{"formula": "Ra2SrWO6", "sg": "C2/m", "xc": "PBEsol", "volume [Å^3/atom]": 16}
{"formula": "ordered CuAlSe1.5S0.5", "sg": "C2", "xc": "HSE06", "crystallographic density D_x [g/cm³]": 4.434, "average nearest-neighbor distance ⟨d_NN⟩ [Å]": 2.333, "cell parameter a [Å]": 12.19, "cell parameter along the b axis [Å]": 5.568, "c-axis length [Å]": 5.555, "conventional unit cell angle β [deg]": 116.7}
{"formula": "Ag2AcBSeS3", "sg": "P1", "xc": "vdW-DF2", "ΔE_mix vs. I222 AcAg2BS4 and I222 AcAg2BSe4 [meV atom⁻¹]": 2.862}
{"formula": "ZnIr2V", "sg": "P4/mmm", "xc": "PBEsol", "Debye temperature from elastic constants [K]": 364.3}
{"formula": "aluminium", "sg": "P6/mmm", "xc": "GAM", "density of states within about 0.2 eV of the Fermi energy [states/eV per atom]": 0.408, "⟨v_F⟩ [10⁵ m/s]": 13.42}
{"formula": "Li6AsSb", "sg": "P-6m2", "xc": "r2SCAN", "electron band mass [m_e]": 0.29}
{"formula": "ordered NbOI0.5Br1.5", "sg": "P1", "case": "uniaxial strain ∥ [010]: +2%", "xc": "rVV10", "calculated electronic band gap [eV]": 0.7}
{"formula": "L12 Mn3Ge", "sg": "Pm-3m", "xc": "PBEsol", "density of states within about 0.2 eV of the Fermi energy [states/eV per atom]": 1.125, "⟨v_F⟩ [10⁵ m/s]": 1.857, "spin polarization ratio near the Fermi energy [%]": 63.16, "max. atomic spin moment m_s [Bohr magnetons]": 1.688, "experiment": "ordered moment 0.87 μB (powder, for Mn, saturation magnetisation per Mn)"}